First-principles data

Calculations on HfSnSe4 (P-4m2) with PBE yield a heat of formation of -0.61 eV atom⁻¹.
Calculations on rhombohedral BeSbSe3 (R-3) with PBE+D3(BJ) yield a heat of formation of -0.07 eV atom⁻¹.
Calculations on cubic triniobium tin (Pm-3m) with PBE yield a heat of formation of -0.08 eV atom⁻¹. When NbSn0.3333 (alloy, Pm-3n) is measured, the formation enthalpy is -21.59 kJ/mol (298 K, Knudsen effusion mass spectrometry at high temperature).
Calculations on trigonal MoSSe (P3m1) with r2SCAN+rVV10 yield a heat of formation of -0.90 eV atom⁻¹.
Calculations on tetragonal lead hafnium tin oxide (Pb3Hf2SnO9) (P4/mmm) with PBE yield a heat of formation of -2.16 eV atom⁻¹.
With SevenNet-l3i5 (machine-learned potential), we obtain for tetragonal AgErOS (I-4m2) a heat of formation of -1.53 eV atom⁻¹.
Calculations on monoclinic Hf2P3I3 (Pm) with PBE+D3(BJ) yield a heat of formation of -0.57 eV atom⁻¹.
With PBE+D3(BJ), we obtain for orthorhombic rhenium molybdenum sulfide (ReMo3S8) (Imm2) a heat of formation of -0.86 eV atom⁻¹.